Computed values

| Formula | Symmetry | System | Method | Remark | Result | experiment |
|---|---|---|---|---|---|---|
| Sr$_{12}$Bi$_{11}$Cu$_{12}$CmS$_{36}$ | Pm | - | HSE06 | - | computed band gap 2.2 eV | - |
| Ag$_{14}$O$_{37}$Sb$_{12}$ | Imm2 | - | r²SCAN | - | formation energy -1.1 eV atom⁻¹ | - |
| In$_{6}$N$_{4}$Ni$_{13}$Pd$_{4}$Pt | Pmm2 | - | r²SCAN | - | B$_{0}$ 186 GPa | - |
| BaGeLaPd$_{4}$Si$_{3}$ | P4/mmm | (101) slab | r²SCAN | - | specific surface energy 1.0 J m-2 | - |
| Gd2W3O12 | Pbcn | - | r²SCAN | the magnetic order is undecided | net spin moment 0.0 μ_B/atom | - |
| AcLuS$_{3}$ | Pnma | - | r2SCAN+rVV10 | - | largest principal effective mass of holes 1.35 mₑ; VB1–VB2 splitting at the VBM 0.13 eV; smallest energy separation to the next band among states near the valence band maximum 0.06 eV; abs(E$_{v}$↑ − E$_{v}$↓) 0.00 eV | - |
| KBaNb4WO9 | P4mm | - | r²SCAN | - | density 7.02 g/cm^3; cohesive energy of the solid 6.46 eV atom⁻¹; DOS at the Fermi level 0.141 per eV per atom | - |
| CdSc2S4 | Fd-3m | neutral S vacancy, S-rich | r2SCAN+rVV10 | - | ΔE$_{f}$ 3.6 eV | - |
| Mg19Cd5Te23 | Amm2 | - | r²SCAN | - | electronic contribution to the dielectric constant from r2SCAN 5.78 | - |
| metamunirite (NaO$_{3}$V) | - | - | HSE06 | - | computed direct band gap 4.75 eV | NaO3V (C2/c): band gap 3.1 eV (powder, 295 K, diffuse reflectance) |
| As$_{6}$CaLa$_{4}$NaPt$_{6}$ | R-3 | - | GGA-PBEsol | - | net spin moment 0.0 μ_B/atom | - |
| Pr3SbSe3 | C2 | - | r2SCAN+rVV10 | 4f levels left out | computed band gap 0.5 eV | - |